HSE06 gives LiFeSn2O6 (lithium iron tin oxide) (R3, No. 146) (magnetic ordering: UUD) a net magnetic moment μ of 0.17 Bohr magnetons per atom.

LDA gives intermetallic Co3Mo2Al (P4/mmm, No. 123) (in the Ti3Mo2Al lattice) a net magnetic moment μ of 0.74 Bohr magnetons per atom.

rVV10 gives C2 Cu1 N2 Se2 (C2/m, No. 12) (pressure: 0.5 GPa) (remark: doubtful) a net magnetic moment μ of 0.00 Bohr magnetons per atom.

r2SCAN gives LaVMnP2 (lanthanum vanadium manganese phosphide) (I-4m2, No. 119) (remark: doubtful) a net magnetic moment μ of 0.24 Bohr magnetons per atom.

rVV10 gives ReVS2Se2 (P-6m2) (on the lattice of ZrVS2Se2) a net magnetic moment μ of 0.24 Bohr magnetons per atom.

PBEsol gives intermetallic Mn2CoPd3 (Cmmm, No. 65) (in the Mn2CoNi3 lattice) a net magnetic moment μ of 1.07 Bohr magnetons per atom.

TM predicts that intermetallic FeNi5Al (P4/mmm, No. 123) (remark: not the ground state) has a net magnetic moment μ of 0.01 Bohr magnetons per atom.

MS2 gives cuprous ferrite (CuFeO2) (C2/m, No. 12) ((001) in-plane biaxial strain of +2.4%) a net magnetic moment μ of 0.00 Bohr magnetons per atom. When unstrained CuFeO2 (delafossite, rhombohedral, R-3m) is measured, the saturation moment per atom is 1.25 μB (powder, in a saturating field, 8 K, pulsed-field magnetization).

PBEsol predicts that intermetallic MnRu2PdCo2 (P4mm, No. 99) (remark: not the ground state) has a net magnetic moment μ of 0.73 Bohr magnetons per atom.

OFR2 predicts that intermetallic Mn4FePtNi4 (P4mm, No. 99) has a net magnetic moment μ of 2.04 Bohr magnetons per atom.

vdW-DF2 predicts that intermetallic MnRh2Al4 (P4/mmm, No. 123) has a net magnetic moment μ of 0.00 Bohr magnetons per atom.

LDA gives intermetallic Ag3Rh3Co6Al4 (Cm, No. 8) a net magnetic moment μ of 0.56 Bohr magnetons per atom.

r2SCAN predicts that intermetallic CoNiCu (P3m1, No. 156) has a net magnetic moment μ of 0.81 Bohr magnetons per atom.

r2SCAN predicts that intermetallic TaWMo2Co12 (P-6m2, No. 187) ((0001) in-plane biaxial strain of +2%) has a net magnetic moment μ of 0.34 Bohr magnetons per atom.

PBEsol predicts that CsVAs2O7 (C2) (+4.5% biaxial strain in the (010) plane, other dimensions held) has a net magnetic moment μ of 0.18 Bohr magnetons per atom.

r2SCAN gives intermetallic ScNbMnFe (F-43m, No. 216) a net magnetic moment μ of 0.53 Bohr magnetons per atom.

HSE06 predicts that MnPdSeS3 (Cm) (on the lattice of MnNiSeS3) has a net magnetic moment μ of 0.50 Bohr magnetons per atom.

WC gives RuCrSb2 (ruthenium chromium antimonide) (Pmc21, No. 26) (++−− spin pattern) a net magnetic moment μ of 0.00 Bohr magnetons per atom.

r2SCAN gives intermetallic NpSn3 (Pm-3m, No. 221) (+4.5% equibiaxial strain in (001), other strain components zero) a net magnetic moment μ of 0.00 Bohr magnetons per atom.

LDA+SOC predicts that RuFe2ZnC (P4/mmm) has a net magnetic moment μ of 0.69 Bohr magnetons per atom.

PBEsol gives As4 Ge1 V1 Zn2 (I-42m, No. 121) (in the Zn2GeSiAs4 lattice) a net magnetic moment μ of 0.12 Bohr magnetons per atom.

r2SCAN predicts that Ge1 O6 Sr2 V1 (Fm-3m, No. 225) ([001]–[110] shear strain: +1.5%) has a net magnetic moment μ of 0.10 Bohr magnetons per atom.

WC gives Mg2MnN3 (P-1) a net magnetic moment μ of 0.00 Bohr magnetons per atom.

PBEsol gives intermetallic RuCu3Ni5 (I-4m2, No. 119) a net magnetic moment μ of 0.42 Bohr magnetons per atom.